First-principles data

| compound | space group | system | theory | remark | formation enthalpy [eV atom⁻¹] | experiment |
|---|---|---|---|---|---|---|
| C$_7$F$_5$N | Pc | - | rSCAN | doubtful: it includes the strain energy of another functional's geometry | -0.53 | - |
| Co$_2$NiAgAl$_4$ | Pmm2 | - | GGA-PBEsol | - | -0.43 | - |
| ordered Ba$_{0.5}$Sr$_{0.5}$Cr$_2$O$_4$ | P$\bar{3}$1m | - | GGA-PBEsol | - | -2.07 | - |
| Zr$_4$PSe$_5$ | C2/m | - | GGA-PBEsol | - | -1.42 | - |
| ZnIn$_2$Se$_4$ (zinc indium selenide) | P$\bar{4}$2m | - | DFT-LDA | - | -0.55 | - |
| ordered Mg$_{0.5}$Zn$_{0.5}$S | P3m1 | - | HSE | - | -1.23 | - |
| Mn$_2$Fe$_2$Pd$_3$ | Imm2 | - | GGA-PBEsol | doubtful | 0.03 | - |
| Sr$_2$UPbO$_6$ | Fm$\bar{3}$m | - | r²SCAN | - | -2.68 | - |
| ScTaPt4Ga2 | P-6m2 | - | GGA-PBEsol | - | -0.84 | - |
| Sr$_2$RuCoO$_6$ | C2/m | - | r²SCAN | doubtful: it includes the strain energy of another functional's geometry | -2.00 | - |
| Ta$_3$Nb$_2$Rh | P4/mmm | - | RPA@r²SCAN | - | -0.18 | - |
| Rh$_5$Ni | P$\bar{3}$m1 | - | r²SCAN | doubtful: it includes the strain energy of another functional's geometry | 0.04 | - |
| Pb$_3$ZnS$_2$Se$_2$ | P3m1 | - | vdW-DF | doubtful: it relaxed to a cell whose proportions differ from the given one's by over 8% | -0.62 | - |
| USiO4 | I41/amd | - | SevenNet-l3i5 (machine-learned potential) | - | -2.98 | formation enthalpy = -1970 kJ/mol (powder, 298 K, oxide melt solution calorimetry) |
| ScAuS$_2$ | R$\bar{3}$m | - | HSE | doubtful: it includes the strain energy of another functional's geometry | -1.09 | - |
| Ba$_4$Hf$_3$SnO$_{12}$ | P4/mmm | - | r²SCAN | - | -3.45 | - |
| ordered Hf$_{0.25}$Zr$_{0.25}$Ti$_{1.5}$Ge | Amm2 | - | SCAN | doubtful: it includes the strain energy of another functional's geometry | -0.70 | - |
| PtBi$_2$SnO$_6$ | R3 | - | HSE | - | -0.78 | - |
| In$_4$B$_2$P$_5$As | P3m1 | - | SevenNet-0+D3(BJ) (machine-learned potential) | - | 0.15 | - |
| GaInPAs | I-4m2 | - | r²SCAN | - | -0.39 | - |
| LiGaS$_2$ (lithium gallium disulfide) | I$\bar{4}$2d | - | vdW-DF3-opt2 | - | -1.14 | - |
| RbNaCu2H4 | F-43m | - | HSE | - | -0.06 | - |
| Zr$_3$NbGa$_2$C$_2$ | P$\bar{3}$m1 | P$\bar{3}$m1-ordered, unlike-pair fraction 17% | r²SCAN | - | -0.81 | - |
| YRh$_2$GaGe | P4/nmm | - | GGA-PBEsol | - | -0.88 | - |